We ran r2SCAN+U on cubic Cu₆CrO₈ [Fm-3m, No. 225] and found that its largest site-resolved magnetic moment is 2.11 μB, its saturation magnetisation μ_0M_s is 0.00 T and its energy gain of the FM state over the most stable alternative spin configuration is -34 meV per magnetic atom.

We ran DFT (r2SCAN) on Sr3CaTi4O12 [C2] and found that its E_f is -3.5 eV per atom.

We ran DFT (r2SCAN) on the (11-22) surface of trigonal Ti₂SnO₆ [P-31m, No. 162] and found that its surface energy σ is 1.2 J m⁻².

We ran r2SCAN+U on monoclinic FeTi₂O₂(PO₄)₂ [P2₁/c, No. 14] and found that its E_f is -2.7 eV per atom.

We ran DFT (r2SCAN) on hexagonal LuCo₃B₂ [P6/mmm, No. 191] and found that its mean atomic volume is 10 Å^3/atom. As measured, it has a volume of 10.77 Å³/atom (diffraction).

We ran hybrid DFT (HSE06) on tetragonal spinel CuCr₂O₄ and found that its calculated minimum direct band gap is 2.23 eV, its ρ_calc is 5.45 g/cm3 and its E_compound − E_competing phases is -6 meV atom⁻¹. In experiments on it, the density is 5.4 g/cm³ (tetragonal, 298 K).

When triclinic Bi₂O₂(SO₃) [P1, No. 1] is calculated with derived from AFQMC on cohesion (with the RPA's size correction), the correlation contribution to E_coh is 2.48 eV per atom.

We ran DFT (r2SCAN) on orthorhombic TiFe₁₄Ga [Cmmm, No. 65] and found that its incompressibility is 159 GPa.

We ran derived from VASP (r2SCAN) and from the RPA on formation and cohesion (on r2SCAN's orbitals) on orthorhombic NbGaGe [Cmcm, No. 63] and found that its formation energy difference (RPA − DFT) is -0.014 eV per atom.

We ran DFT (r2SCAN) on cubic TiNiSb [F-43m, No. 216] and found that its incompressibility is 132 GPa.

We ran DFT (r2SCAN) on orthorhombic Ca₂PN₃ [Cmce, No. 64] and found that its shear modulus of elasticity is 77 GPa and its E is 192 GPa.

We ran AFQMC on cohesion (with the RPA's size correction) on ZnAlAsS [R3m] and found that its AFQMC cohesive energy is 3.56 eV per atom and its ratio of the correlation contribution to the total cohesive energy is 38.5 %.

We ran DFT (r2SCAN) on tetragonal ThCr₄Al₈ [I4/mmm, No. 139] and found that its E_f is -0.3 eV per atom.

We ran DFT (r2SCAN) on the (112) surface of triclinic Y₄Al₄O₁₁ [P1, No. 1] and found that its surface energy σ is 1.6 J m⁻².

We ran DFT (r2SCAN) on orthorhombic Y₃GaO₆ [Cmc2₁, No. 36] and found that its shear modulus of elasticity is 68 GPa and its E is 178 GPa.

We ran hybrid DFT (HSE06) on orthorhombic Y₂TiSnO₇ [Imma, No. 74] and found that its calculated band gap Eg is 4.6 eV.